First-principles data

Ti$_4$Ir$_3$PtGe$_4$ (P$\bar{4}$3m) / DFT (PBEsol) / cell volume per atom 17 Å^3/atom
BaIrNiCu (R3m), +0.8% (0001) biaxial strain / HISS / cell volume per atom 21 Å^3/atom
S (C2221) / r2SCAN+D3(BJ) / cell volume per atom 25 Å^3/atom [experimental value: S (Fddd): volume 25.32 Å³/atom (diffraction)]
CrB-type calcium monosilicide, -1% uniaxial deformation along [100] / DFT-LDA / cell volume per atom 22 Å^3/atom [experimental value: unstrained CaSi (Cmcm): volume 24.22 Å³/atom (diffraction)]
β-lead dioxide (P4$_2$/mnm), +1.5% uniaxial deformation along [100] / B3LYP / cell volume per atom 14 Å^3/atom [experimental value: unstrained PbO2 (P42/mnm): volume 13.88 Å³/atom (diffraction)]
Ag$_4$ZrTe$_3$S (Cm) / DFT (PBEsol) / cell volume per atom 27 Å^3/atom
Sc$_3$CoIn$_2$ (P4/mmm), -1.2% (110) biaxial strain / BEEF-vdW / cell volume per atom 20 Å^3/atom
MgNbVO$_2$F$_8$ (Cm) / vdW-DF / cell volume per atom 15 Å^3/atom
NaCaBN$_2$ (I$\bar{4}$m2) / DFT-LDA / cell volume per atom 17 Å^3/atom
calcium indate (Fd$\bar{3}$m) / r2SCAN meta-GGA / cell volume per atom 14 Å^3/atom
MgGa$_4$O$_7$ (C2/c), at 3 GPa / GFN1-xTB (tight binding) / cell volume per atom 13 Å^3/atom
LaNbAl$_4$ (F$\bar{4}$3m) / rSCAN / cell volume per atom 19 Å^3/atom
La$_2$AlGa (Pm) / r2SCAN meta-GGA / cell volume per atom 29 Å^3/atom
Tl$_2$O$_2$ClI (Pmm2) / r2SCAN+rVV10 / cell volume per atom 23 Å^3/atom
InAl$_2$P$_2$Sb (P3m1) / r2SCAN meta-GGA / cell volume per atom 25 Å^3/atom
orthorhombic tungsten trioxide (Pbcn), -1% uniaxial deformation along [100] / r2SCAN meta-GGA / cell volume per atom 13 Å^3/atom [experimental value: unstrained WO3 (P21/c): volume 13.22 Å³/atom (diffraction)]